Simulation summary

ScRuNiGe2 (space group I-4m2) was studied in PBEsol, where its volume per atom equals 16 Å3/atom.

C10H10Cl2HgN6O2 (space group P-1) (at 3 GPa) was studied in rVV10, where its volume per atom equals 10 Å3/atom. When C10H10Cl2HgN6O2 (P-1) at ambient pressure is measured, the volume is 11.54 Å³/atom (298 K, diffraction).

Within HSE06, LuScMn4C4 (space group #22) (biaxially strained by +1.2% in the (001) plane) is found to have a volume per atom of 11 Å3/atom.

Mg3TaAu4 (space group #123) was studied in SCAN, where its formation energy equals -0.6 eV atom⁻¹.

Within MACE-MPA-0+D3(BJ) (machine-learned potential), CdLa2MnO6 (space group #148) is found to have a Voigt–Reuss–Hill shear modulus of 22.89 GPa, a Young's modulus E in the Hill approximation of 65.15 GPa, an elastic modulus C11 of 224.5 GPa, an elastic modulus C12 of 126.7 GPa, an elastic modulus C13 of 87.98 GPa and an elastic modulus C33 of 219.8 GPa.

Within r2SCAN, Ag3Al5 (space group Cm) (+2% biaxial strain in the (001) plane) is found to have a cell parameter a of 18.26 Å, a cell length b of 2.981 Å, a lattice parameter c of 4.917 Å, a D_calc of 5.712 g/cm3, a ⟨dNN⟩ of 2.766 Å and a min. Ag–1NN distance of 2.726 Å.

Within MACE-MPA-0 (machine-learned potential), W3Se4 (space group #148) is found to have a bulk modulus K of 28 GPa.

TiMnCo4 (space group #216) was studied in LDA (VWN), where its net magnetic moment μ equals 1.2 μ_B/atom.

Within HSEsol, 2H delafossite InAgO2 is found to have a computed band gap of 1.6 eV. When InAgO2 (R-3m) is measured, the band gap is 2.0 eV.

Within Stillinger-Weber (force field), CdZnS2 (space group #156) is found to have a volume per atom of 22 Å3/atom.

Mo3SSe5 (space group #8) was studied in r2SCAN (remark: doubtful: it includes the strain energy of another functional's geometry), where its formation energy equals -0.8 eV atom⁻¹.

Within r2SCAN+SOC, GaMnRh2 (space group #123) is found to have a DOS near EF (about ±0.2 eV) of 0.486 states/eV per atom, a maximum site-projected spin moment of 3.830 Bohr magnetons and a largest orbital moment magnitude on any atom of 0.016 Bohr magnetons.

Within PBEsol, Zn5Sc3 (space group #65) is found to have a bulk modulus K of 84 GPa.

Within revTPSS, GeSb2Te4 (space group R-3m) (+3% biaxial strain in the (0001) plane) is found to have a DOS near EF (about ±0.2 eV) of 0.460 states/eV per atom.

Within PET-MAD-S 1.6 (machine-learned potential), orthorhombic AgCNS (uniaxial strain ∥ [001]: +2%) is found to have a volume per atom of 20 Å3/atom. Measurements on unstrained AgCNS (Pnnm) find a volume of 20.16 Å³/atom (diffraction).

Within PET-OMat-S (machine-learned potential), YbPt5 (space group #191) is found to have a formation energy of -0.7 eV atom⁻¹.

SrIn (space group #194) was studied in HSE12s (remark: doubtful), where its DOS near EF (about ±0.2 eV) equals 0.482 states/eV per atom.

MnCoTiSi2 (space group #119) was studied in MACE-MPA-0 (machine-learned potential), where its lowest zone-center optical phonon frequency (negative if imaginary) equals 174.1 1/cm.

Within r2SCAN, La5Ag4Cd (space group P4/mmm) (+1% biaxial strain in the (001) plane) is found to have a lattice strain Δd/d0 of the (001) planes of -1.219 %.

Within PBEsol, S7O6F30 (space group #148) is found to have a computed Eg (direct) of 3.182 eV.

Within PBEsol, VCoGe2 (space group P4/nmm) (+1% biaxial strain in the (001) plane, other dimensions held) is found to have a DOS near EF (about ±0.2 eV) of 0.769 states/eV per atom, a strain energy of 3.277 meV atom⁻¹ and a mean in-plane stress σ∥ (positive = tensile) of 3.803 GPa.

Sr3Ru2O7 (space group #139) (biaxially strained by -2.4% in the (001) plane) was studied in PBEsol, where its DOS near EF (about ±0.4 eV) equals 0.522 states/eV per atom, its spin polarization ratio near the Fermi energy equals 4.19 % and its maximum site-projected spin moment equals 0.444 Bohr magnetons.

Within LDA (VWN), InAs (space group P63/mmc) is found to have a DOS near EF (about ±0.2 eV) of 0.411 states/eV per atom and an average Fermi velocity of 7.660 10⁵ m/s.

LaAuS2 (space group #7) was studied in optPBE-vdW, where its formation energy equals -1.5 eV atom⁻¹.

Within r2SCAN, Ti2CrCoPt2Al2 (space group #47) (remark: doubtful) is found to have a DOS near EF (about ±0.2 eV) of 0.328 states/eV per atom, a spin polarization ratio near the Fermi energy of 93.54 % and a maximum site-projected spin moment of 1.502 Bohr magnetons.

RuPt (space group #51) (in the unit cell of FePt) was studied in PBEsol, where its DOS near EF (about ±0.4 eV) equals 1.318 states/eV per atom.

Ba2OHI (space group #1) was studied in r2SCAN, where its E − E(C2/m ordering) equals 41.92 meV atom⁻¹.

Ti3Co2Si3 (space group Cmcm) (+1.2% uniaxial strain along [010]) was studied in r2SCAN, where its computed band gap equals 0.0 eV.

Within PBEsol, C40 TiSi2 (space group P6222) (-1% biaxial strain in the (10-10) plane) is found to have a DOS near EF (about ±0.2 eV) of 0.394 states/eV per atom, a strain energy of 3.848 meV atom⁻¹ and a mean in-plane stress σ∥ (positive = tensile) of -4.265 GPa.

CaMnCl4 (space group P2/m) was studied in MGGAC, where its net magnetic moment μ equals 0.8 μ_B/atom.

Within PBEsol, LiH3N3C3O3Cl (space group #160) (remark: doubtful) is found to have a lattice parameter c of 9.572 Å. When it is measured, a = 7.708, c = 9.448 Å (synchrotron powder X-ray diffraction).

Within PBEsol, YV2Al4 (space group #139) is found to have a DOS near EF (about ±0.2 eV) of 0.620 states/eV per atom.